{"compound": "Be2Sn3Se3S3Cl4", "space_group": "P2/m", "method": "DD-r2SCANH with spin-orbit coupling", "excess of the least direct gap over the band gap by DD-r2SCANH [eV]": 0.36}
{"compound": "cubic AlNiSi", "space_group": "F-43m", "system": "H_i", "method": "r²SCAN", "remark": "sensitive to the k-mesh", "binding energy of one added H atom [eV]": -0.73}
{"compound": "InAl2As3", "space_group": "Cmc21", "system": "(110) surface", "method": "the study of adsorption in HSE06 (starting from r2SCAN+rVV10's structures)", "adsorption energy of O by HSE06 [eV]": 0.37, "adsorption energy of S by HSE06 [eV]": 0.03, "adsorption energy of O less that of S by HSE06 [eV]": 0.35}
{"compound": "orthorhombic Zr3As (041) surface", "space_group": "Cmcm", "method": "r²SCAN", "surface energy [J/m2]": 1.89}
{"compound": "monoclinic Si17O6N14 (001) surface", "space_group": "P2_1", "method": "r²SCAN", "surface energy [J/m2]": 2.07}
{"compound": "orthorhombic AlGaMo (010) surface", "space_group": "Cmcm", "method": "r²SCAN", "work function [eV]": 4.26}
{"compound": "orthorhombic NiGe2 (112) surface", "space_group": "Cmce", "system": "ISPIN = 1", "method": "r²SCAN", "surface energy [J/m2]": 0.87}
{"compound": "Pd2Ti4N3", "space_group": "P-3m1", "method": "r²SCAN", "density [g/cm³]": 7.13, "energy above competing phases [meV/atom]": 59, "cohesive energy [eV/atom]": 6.06, "states at Fermi level [per eV per atom]": 0.46}
{"compound": "orthorhombic MgSi2B12", "space_group": "Cmc2_1", "observed": "MgSi2B12 (Pnma): volume = 9.35 Å³/atom (diffraction)", "method": "r²SCAN", "volume [Å³/atom]": 9.4}
{"compound": "cubic Hg4Ge23", "space_group": "Pm-3n", "method": "r2SCAN+rVV10", "density [g/cm³]": 6.86, "energy above competing phases [meV/atom]": 37, "cohesive energy [eV/atom]": 3.53}
{"compound": "orthorhombic V2MnO3", "space_group": "Cmcm", "method": "r²SCAN", "net moment [μB/atom]": 0.00}
{"compound": "maleevite (BaSi2B2O8)", "system": "(100) surface plane", "method": "r²SCAN", "surface energy [J/m2]": 0.63}
{"compound": "trigonal V6Sc3C8", "space_group": "P-31m", "method": "r²SCAN", "volume [Å³/atom]": 10.7}
{"compound": "triclinic V3GaFe2O12", "space_group": "P-1", "method": "r2SCAN+U", "bulk modulus [GPa]": 98}
{"compound": "InGaTe2", "space_group": "Pbca", "method": "HSE", "theoretical band gap [eV]": 1.30}
{"compound": "BaPtBi", "space_group": "P-6m2", "method": "r²SCAN", "density [g/cm³]": 9.55, "energy above competing phases [meV/atom]": -10, "cohesive energy [eV/atom]": 4.22, "states at Fermi level [per eV per atom]": 0.67}
{"compound": "monoclinic Ni3GeV4O16", "space_group": "P2/m", "method": "r2SCAN+U", "remark": "the magnetic order is undecided", "net moment [μB/atom]": 0.00}
{"compound": "orthorhombic La2SiO5", "space_group": "Cmc2_1", "observed": "La2SiO5 (P21/c): optical gap = 4.94 eV (undoped, indirect-allowed Tauc plot, diffuse reflectance)", "method": "HSE", "theoretical band gap [eV]": 5.25}
{"compound": "tetragonal Zn2Cu2MnTi2", "space_group": "I4/mmm", "method": "r²SCAN", "density [g/cm³]": 7.26, "energy above competing phases [meV/atom]": 70, "cohesive energy [eV/atom]": 3.47, "states at Fermi level [per eV per atom]": 0.41}
{"compound": "rhombohedral Ga3ZnAs3Te", "space_group": "R3m", "method": "r2SCAN+rVV10", "net moment [μB/atom]": 0.00}
{"compound": "wurtzite-stannite ZnCu2SiSe4", "system": "H_i", "method": "r2SCAN, against HSE06's band edges", "defect's donor level, below the conduction-band bottom [eV]": 1.01, "defect's acceptor level, above the valence-band top [eV]": 0.67, "defect's deepest level, from the nearer band edge [eV]": 0.67, "formation energy of interstitial H⁺ at the valence-band top [eV]": 1.26}
{"compound": "monoclinic Mo3CaLi4O12", "space_group": "P2/c", "method": "r²SCAN", "energy of formation [eV/atom]": -2.40}
{"compound": "orthorhombic Pd8MgSb2 (100) surface", "space_group": "Immm", "method": "r²SCAN", "surface energy [J/m2]": 1.27}
{"compound": "rhombohedral Pt3La2NaAs3", "space_group": "R-3c", "method": "r²SCAN", "volume [Å³/atom]": 22.3}